First-principles data

| Compound | Symmetry | System | Method | Calculated minimum vertical band gap [eV] | measured |
|---|---|---|---|---|---|
| GeSiO4 | Imm2 | - | HSE06@PBE | 6.168 | - |
| YTaO4 | P-4m2 | - | GW (G₀W₀@PBE) | 4.006 | YTaO4 (C2/c): optical gap = 5.0 eV (single crystal, absorption edge from Tauc plots of polarized transmittance) |
| 3C-SiC | F-43m | +3% uniaxial strain along [110], other dimensions held | GFN1-xTB (tight binding) | 3.632 | unstrained SiC (3C, F-43m): smallest direct gap = 5.8 eV (X5v-X1c critical point transition, assigned with band calculation, reflectivity) |
| orthorhombic silicon disulfide | - | - | GW (G₀W₀@PBE) | 4.868 | - |